* SrCu₉Al₄ in No. 140, (1 0 2) slab: r2SCAN surface energy 1.46 J/m²
* Na₂MgGeO₄ in No. 7: HSE06 calculated VBM–CBM gap 5.14 eV
* ordered Hf₀.₅Ti₀.₅C in No. 166: r2SCAN net spin moment 0.00 μB per atom
* CsTa₂₅Te₆Se₄ in No. 81: r2SCAN+rVV10 mass density 11.11 g/cm³, cohesive energy (E_coh) 6.85 eV/atom, density of states at the Fermi level 0.666 per eV per atom
* Ca₂Zr₃Ge₄ in No. 92: r2SCAN G-modulus 53 GPa, Young's modulus E 134 GPa
* MnGeO₃(SO₄) in No. 147: HSE06 calculated min. direct gap 2.61 eV, calculated Eg (with SOC) 2.55 eV
* K₇Na₈MoC₁₆ in No. 6: r2SCAN (remark: the magnetic order is undecided) energy of the lowest non-ferromagnetic order relative to the ferromagnetic state -3 meV per magnetic atom
* LaTcRuSi₂ in No. 119: r2SCAN G-modulus 67 GPa, Young's modulus E 167 GPa
* Ti₁₁IrO₂₄ in No. 5: r2SCAN+U bulk modulus K 192 GPa
* cubic BaZrO3 in Pm-3m: r2SCAN bulk modulus K 163 GPa
* Ni2CuZn2Ga in P4/mmm, (102) surface, no spin: r2SCAN electron work function 4.59 eV
* Ba₈Sr₇Ca₈EuMo₈O₄₈ in No. 1: r2SCAN (remark: the magnetic order is undecided) largest local moment 6.57 Bohr magnetons, Js 0.07 T, energy of the lowest non-ferromagnetic order relative to the ferromagnetic state 0.0 meV per magnetic atom
* SnMo₂O₈ in No. 164: r2SCAN cell volume per atom 16.2 Å^3/atom
* NaLaSiO₄ in No. 62: PBEsol ΔSCF, scaled to measurement estimated lowest 4f→5d absorption energy of Ce³⁺ 3.50 eV
* LiSc₂C in No. 156: r2SCAN formation energy from the elements -0.32 eV/atom
* Zn₃Zr₄N₈ in No. 156: a learned potential, on a structure that the potential relaxed and DFT didn't V_MLIP (MLIP-relaxed geometry, not DFT-relaxed) 13.10 Å^3/atom, MLFF formation energy E_form of the MLFF-optimised structure without DFT re-optimisation -0.793 eV/atom, MLIP energy above competing phases (MLIP-relaxed structure, no DFT relaxation) 321 meV/atom
* CaAgAsO₄ in No. 63, (1 1 2) slab: r2SCAN ionization potential 5.84 eV
* YFe2O5 in Cmc21: r2SCAN+U net spin moment 0.00 μB per atom
* Mg18Ti6O23 in Pmmm: r2SCAN G-modulus 136 GPa, Young's modulus E 324 GPa
* CsRbLa₂Th₂Ti₂O₁₂ in No. 81: r2SCAN formation energy from the elements -3.38 eV/atom
* Cu₂ZnTiO₄ in No. 10: r2SCAN formation energy from the elements -1.81 eV/atom
* As₆O₄Se₅ in No. 31: r2SCAN+rVV10 bulk modulus K 17 GPa
* Lu₃NbO₇ in No. 20: HSE06 calculated min. direct gap 4.47 eV, calculated Eg (with SOC) 4.26 eV [experiment: Lu3NbO7 (alloy, Fm-3m): band gap = 3.8 eV (absorption edge in optical transmission)]
* LiIn₃As₂Te₂ in No. 115: r2SCAN+rVV10 net spin moment 0.00 μB per atom
* Zr₂SbO₂ in No. 139: r2SCAN formation energy from the elements -2.50 eV/atom
* LaNi₂Zn₃ in No. 191, (303̄1) slab, without spin polarization: r2SCAN electron work function 3.63 eV
* NiB in No. 137, (1 1 2) slab: the study of adsorption in HSE06+D4 (starting from r2SCAN's structures) HSE06+D4 adsorption energy of hydrogen -0.58 eV, energy of adsorption of CO from the D4-corrected HSE06 hybrid functional -1.41 eV, HSE06-D4 adsorption energy of H relative to that of CO 0.84 eV
* Mg₂Cu₃Ge in No. 194: r2SCAN mass density 5.96 g/cm³, energy above the convex hull of competing phases -36 meV/atom, cohesive energy (E_coh) 3.38 eV/atom, density of states at the Fermi level 0.21 per eV per atom
* TaSe₃ in No. 11: r2SCAN+D4 cell volume per atom 21.9 Å^3/atom
* NiCu₇ in No. 225: r2SCAN mass density 9.27 g/cm³, energy above the convex hull of competing phases 6 meV/atom, cohesive energy (E_coh) 3.98 eV/atom, density of states at the Fermi level 0.30 per eV per atom
* La₄Pd₂ThTe₈ in No. 82: G0W0 with spin-orbit coupling calculated VBM–CBM gap 1.47 eV
* VW₂Ga₂B₄ in No. 71, v_Ga×: r2SCAN change in total supercell magnetisation on introducing a vacancy 0.00 Bohr magnetons